WC gives the (101) surface of L10 AuCu (P4/mmm) (6.6 Å film) a work function Φ of 5.14 eV. BLYP predicts that neutral Va_N (site 1 of 2) in Sr3VN3 (Cmcm) (28-atom supercell) has a net spin magnetic moment per cell of 1 Bohr magnetons. In experiments on SiO2 (P42/mnm), the optical gap is 8.75 eV (single crystal, 290 K, optical absorption threshold). r2SCAN gives stishovite (SiO2) a theoretical widest DOS gap near the Fermi level EF of 6.482 eV and a theoretical electronic gap between occupied and empty levels of 6.482 eV. r2SCAN gives NiPtCu6 (P4/mmm) a D_calc of 11.09 g/cm³, a mean nearest-neighbor separation of 2.518 Å, a mean separation ⟨d⟩ between platinum and its 12 closest neighbors of 2.591 Å and a mean separation ⟨d⟩ between nickel and its 12 closest neighbors of 2.533 Å. r2SCAN predicts that GdZnSn2(101) (P4/nmm) (d_slab = 11.9 Å) (remark: doubtful: it includes the strain energy of another functional's geometry) has a γ_surf of 0.88 J m⁻². HSE06 predicts that Fe2RuIr8 (C2/m) (remark: not the ground state) has a N(E) within ~0.4 eV of EF of 0.571 states/eV per atom, a spin polarization near the Fermi level of -4.54 % and a maximum local spin moment of 3.476 Bohr magnetons. BEEF-vdW gives La4MnOS6 (P63mc) (remark: not the ground state) a maximum local spin moment of 4.267 Bohr magnetons. HSE06 gives the (100) surface of UBiTe (P4/nmm) (8.7 Å film) a work function Φ of 4.17 eV. PBEsol predicts that a neutral Te-on-Hg antisite (site 2 of 4) in Hg6SeTe5 (P2) (24-atom cell, from the pure elements) has a formation enthalpy of 1.00 eV. LDA gives Y_La (11-fold site) in La5Ni5Cu2 (C2/m) (1/15 substitution) a N(E) within ~0.4 eV of EF of 0.700 states/eV per atom. PBEsol predicts that PdNi2Ge2 (Pm) has a min. optical phonon freq. at Γ (imag. as negative) of 83.66 cm^-1. PBEsol predicts that neutral v_Se (6-fold site) in Ca6ZrSe8 (Fm-3m) (30-atom supercell) has a theoretical widest DOS gap near the Fermi level EF of 1.174 eV and a theoretical electronic gap between occupied and empty levels of 0.000 eV. PET-OMAD-S (machine-learned potential) predicts that Sr2Mo3WS12 (C2) (remark: doubtful: the cell and its end members may not have kept one structure) has a formation energy referenced to the C2/m phases of SrW2S6 and SrMo2S6 of -0.854 meV per atom. MACE-MPA-0 (machine-learned potential) gives SrMgZn(101) (P4/nmm) (d_slab = 7.9 Å) a γ_surf of 0.63 J m⁻². PET-MAD-S 1.6+D3(BJ) (machine-learned potential) predicts that ZnCdSiF8 (Cm) has a bulk modulus B of 90 GPa. Experimentally, undoped ZnSnO3 (R3c) has a band gap of 3.4 eV. r2SCAN+D3(BJ)-ATM gives Nb_Sn in LiNbO3-type ZnSnO3 (R3c) (x_Nb = 25%) (remark: doubtful: the moment doesn't fit the electron count, so bands are partly filled on this k-mesh) a theoretical widest DOS gap near the Fermi level EF of 2.598 eV and a theoretical electronic gap between occupied and empty levels of 0.000 eV. HSEsol gives Pt2Ni3CuAl6 (Cm) a N(E) within ~0.4 eV of EF of 0.221 states/eV per atom. r2SCAN predicts that a 2D form of Hf2ZrS4Se2 (C2) (2-layer) has a mh* (harmonic average over directions) of 0.255 m_0. PBEsol gives Ni_Cr in Cr2InTe4 (I41/amd) (1/8 substitution) (remark: doubtful) a N(E) within ~0.4 eV of EF of 0.353 states/eV per atom, a spin polarization near the Fermi level of 21.48 %, a net spin magnetic moment per cell of 20.77 Bohr magnetons and a maximum local spin moment of 3.178 Bohr magnetons. MACE-MPA-0 (machine-learned potential) gives Ac4Cu4O4SeS3 (I4mm) a cell volume per atom of 19.1 A^3/atom. r2SCAN predicts that a neutral S-on-Ni antisite in NiCo2S4 (Fd-3m) (28-atom cell, from the pure elements) has a formation enthalpy of 3.40 eV. PET-OMAD-S (machine-learned potential) gives neutral v_Cu (next to 11 Cu and 1 P) in Cu8P (I4/mmm) (27-atom host supercell, P-rich regime) a formation enthalpy of 0.94 eV. HSE06 gives RhSn2(311) (Fm-3m) (d_slab = 11.4 Å) (remark: doubtful) a work function Φ of 4.64 eV. PET-MAD-S 1.6 (machine-learned potential) predicts that Pb_Ti in ZrTiTa2N4 (Pmm2) (1/4 substitution) has a substitution energy of 7.08 eV.